- monoclinic MgZnPbSnS4 (space group P2/m, No. 10): r2SCAN meta-GGA volume 21.2 A^3/atom
- rhombohedral SnZnSe2 (space group R3m, No. 160), at 2 GPa: PET-OMat-S+D3(BJ) (machine-learned potential) volume 25.2 A^3/atom
- tetragonal Sr2CaSbCl3 (space group P4/mmm, No. 123): PBEsol+D3 volume 32.1 A^3/atom
- tetragonal LiZn2ScSe4 (space group I-42m, No. 121): PET-OMat-S (machine-learned potential) volume 25.0 A^3/atom
- SrNi2As2 (space group P-3m1): DFT (PBEsol) volume 18.7 A^3/atom
- MoNb5N6 (space group P-62m): HSEsol volume 10.2 A^3/atom
- orthorhombic Cu2CdSiTe2S2 (space group Fmm2, No. 42): MACE-MPA-0+D3(BJ) (machine-learned potential) volume 23.0 A^3/atom
- trigonal KScSSe (space group P3m1, No. 156): DFT (PBEsol) volume 25.9 A^3/atom
- monoclinic Rb2Be2Br5Cl (space group Cm, No. 8): DFT (PBEsol) volume 30.7 A^3/atom
- tetragonal ZrTiAg2Cu2In2 (space group P-4m2, No. 115): HSE06 hybrid DFT volume 17.3 A^3/atom
- rhombohedral PtNi (space group R-3m, No. 166): DFT-LDA volume 12.7 A^3/atom
- lime (CaO): r2SCAN meta-GGA volume 13.9 A^3/atom [lab value: volume 13.95 Å³/atom (298 K, diffraction)]
- monoclinic ZrHf2S2Se4 (space group C2, No. 5): r2SCAN+rVV10 volume 24.5 A^3/atom
- Ga3NPSb (space group P3m1): r2SCAN meta-GGA volume 19.8 A^3/atom
- trigonal PtAg (space group P-3m1, No. 164): DFT (PBEsol) volume 15.7 A^3/atom
- LiO (space group P42/mnm), at 20 GPa: MACE-MPA-0+D3(BJ) (machine-learned potential) volume 7.4 A^3/atom [lab value: LiO (P63/mmc) at ambient pressure: volume 8.37 Å³/atom (diffraction)]
- monoclinic InAl7N5AsP2 (space group Pm, No. 6): DFT (PBEsol) volume 14.4 A^3/atom
- cubic Ca3GaO (space group Pm-3m, No. 221): DFT-LDA volume 20.3 A^3/atom
- tetragonal Hf2ZrGeO8 (space group I-4, No. 82): AM05 volume 10.7 A^3/atom
- fcc Cu, -2% uniaxial strain along [001]: r2SCAN+D3(BJ)-ATM volume 11.3 A^3/atom [lab value: unstrained Cu (Fm-3m): volume 11.58 Å³/atom (diffraction)]
- trigonal B4N2PAs (space group P3m1, No. 156): DFT (PBEsol) volume 9.1 A^3/atom
- tetragonal Zr2ZnIn (space group I4/mmm, No. 139): r2SCAN+SOC volume 20.2 A^3/atom
- zinc-blende AlP (space group F-43m, No. 216), +0.5% biaxial strain in the (110) plane: r2SCAN meta-GGA volume 20.6 A^3/atom
- rhombohedral LaBiRuAlO6 (space group R3, No. 146), at 3 GPa: r2SCAN+D3(BJ) volume 11.4 A^3/atom
- fcc Ca: OFR2 volume 41.3 A^3/atom [lab value: volume 43.63 Å³/atom (299 K, diffraction)]
- tetragonal Mg3TiIr4 (space group P4/mmm, No. 123): DFT (PBEsol) volume 14.5 A^3/atom
- rhombohedral Hg4MgS4Se (space group R3m, No. 160): mBEEF volume 26.2 A^3/atom
- rhombohedral In5N2PAs2 (space group R3m, No. 160): HSE06 hybrid DFT volume 22.3 A^3/atom
- ScHf2N3 (space group Immm): rSCAN volume 11.4 A^3/atom
- trigonal Cd2Zn2S3Te (space group P3m1, No. 156): DFT-LDA volume 23.0 A^3/atom
- HfTi2IrAu2Al3 (space group Amm2): optB88-vdW volume 17.1 A^3/atom
- orthorhombic Ca2PdNiZn (space group Imm2, No. 44), at 20 GPa: HSE12 volume 16.7 A^3/atom